First-principles data

Cu7 Pd2 [P-31m, No. 162] by r²SCAN+SOC (remark: doubtful: it includes the strain energy of another functional's geometry) => E_form -0.05 eV/atom
Au2 Hf2 In1 [P42/mnm, No. 136] by GGA-PBEsol => E_form -0.51 eV/atom
Ag1 Cr2 S4 [C2/m, No. 12] by GGA-PBEsol => E_form -0.54 eV/atom
Nb8Ru [I4/mmm] by GGA-PBEsol => E_form -0.12 eV/atom
Al2 Fe3 Si1 [P63/mmc, No. 194] by GGA-PBEsol => E_form -0.40 eV/atom
Mg2Ge [P-62m] by r²SCAN+SOC => E_form -0.25 eV/atom; vs expt.: Mg2Ge (Fm-3m): formation enthalpy = -27.53 kcal/mol (298 K)
bixbyite Sc2O3 by SevenNet-0 (machine-learned potential) => E_form -3.60 eV/atom; vs expt.: formation enthalpy = -1908 kJ/mol (298 K, Kubaschewski thermochemical tables)
La1 Pd4 Sn6 [I-42m, No. 121] by r²SCAN => E_form -0.50 eV/atom
Al2Se3 [Cmc21] by DFT-LDA => E_form -0.86 eV/atom; vs expt.: Al2Se3 (phase not stated): formation enthalpy = -135 kcal/mol (298 K)
ordered Zr4Mo0.5W0.5Ge3 [I-42m, No. 121] by GGA-PBEsol => E_form -0.76 eV/atom
Ir1 Ru2 Sc3 [P4/mmm, No. 123] by r²SCAN-L (remark: doubtful: it includes the strain energy of another functional's geometry) => E_form -0.76 eV/atom
Sr2PtIn6 [P-3m1] by GGA-PBEsol => E_form -0.45 eV/atom